We ran N12 on rocksalt CdS (Fm-3m) (+0.5% uniaxial strain along [110]) and found that its average volume per atom is 19.8 Å3/atom. When unstrained CdS (F-43m) is measured, the volume is 24.81 Å³/atom (diffraction).
We ran PBEsol on Cu2ZnAl2Se5 (Cm) and found that its average volume per atom is 21.5 Å3/atom.
When TaSi3C4 (R3m) is calculated with PET-OMAD-S (machine-learned potential), the average volume per atom is 11.3 Å3/atom.
We ran rMS-RPBEl on TiTaMoAl (Pmmm) and found that its average volume per atom is 16.3 Å3/atom.
We ran AM05 on ordered ZnS0.25Se0.75 (P-43m) (at 6 GPa) and found that its average volume per atom is 20.6 Å3/atom.
When ordered InAl0.5Ga0.5BN3 (P1) (at 3 GPa) is calculated with PBEsol, the average volume per atom is 10.9 Å3/atom.
We ran GAM on SrPtAs (P6_3/mmc) and found that its average volume per atom is 25.0 Å3/atom.
When Ni2AuSi (P4/mmm) is calculated with WC, the average volume per atom is 12.4 Å3/atom.